Simulation summary

GW (G₀W₀@HSE06) run on La2 Mo1 O6 in I4̄2m, no. 121 finished: theoretical smallest direct gap = 6.134 eV [experiment: band gap 3.65 eV (powder, absorption edge from reflection spectrum)]
r2SCAN run on Ga1 Mn6 Pb5 Zr1 in P6̄m2, no. 187 (remark: not the ground state) finished: D(E) averaged from about 0.4 eV below to about 0.4 eV above EF = 0.591 states/eV per atom, spin polarization around the Fermi energy = -22.71 %, modulus of rigidity (Hill average) = 35.76 GPa, Hill Young's modulus EH = 89.29 GPa, c11 = 112.3 GPa, c12 = 34.58 GPa
r2SCAN run on As2 Ga1 In5 Sb4 in Pm, no. 6, -0.5% uniaxial deformation along [010] (remark: doubtful) finished: D(E) averaged from about 0.4 eV below to about 0.4 eV above EF = 0.447 states/eV per atom
GFN1-xTB (tight binding) run on Mo2 S8 Ti1 in P3̄m1, no. 164 (remark: without LO-TO splitting) finished: maximum zone-center phonon frequency (no LO-TO splitting) = 532 1/cm